compound	symmetry	system	functional	remark	result	lab value
gallium aluminum arsenide Ga2AlAs3	R3	Cd_{Al} defect (site 2 of 2), 1 in every 4 substituted	HSE06	doubtful	calculated widest gap near the Fermi level 1.177 eV	-
thallium chromium iron fluoride Tl2CrFeF6	I4/mmm	neutral F_{i} defect, 30-site supercell	HSE06	-	calculated widest gap near the Fermi level 1.999 eV; calculated gap between filled and empty levels 1.999 eV; net spin moment of the cell 23 μB; largest spin moment on one atom 3.738 μB	-
SrBeSbH	P3m1	Bi substituting for Sb, 1 in 9	HSE06	-	calculated widest gap near the Fermi level 1.938 eV; calculated gap between filled and empty levels 1.938 eV	-
silver titanium fluoride Ag2TiF6	P-31m	-	RS-DDH	-	calculated widest gap near the Fermi level 5.536 eV; calculated gap between filled and empty levels 5.536 eV	-
AlB2PAs2	Imm2	neutral P_{As} defect, 30-site supercell	PBE0	-	calculated widest gap near the Fermi level 2.016 eV; calculated gap between filled and empty levels 2.016 eV	-
SrO2	Cmcm	-	WC	-	calculated widest gap near the Fermi level 2.622 eV; calculated gap between filled and empty levels 2.622 eV	-
CdZn4Se4Te	Cm	neutral v_{Se} defect (site 1 of 4), 30-site supercell	HSE06	-	calculated widest gap near the Fermi level 0.493 eV; calculated gap between filled and empty levels 0.493 eV; net spin moment of the cell 0.000 μB; largest spin moment on one atom 0.000 μB	-
scheelite-type ScVO4	I41/a	Zn_{V} defect, 1 in every 4 substituted	HSE12s	doubtful	calculated widest gap near the Fermi level 1.446 eV	undoped ScVO4 (I41/amd): optical gap = 3.49 eV (77 K, lowest band of the luminescence excitation spectrum)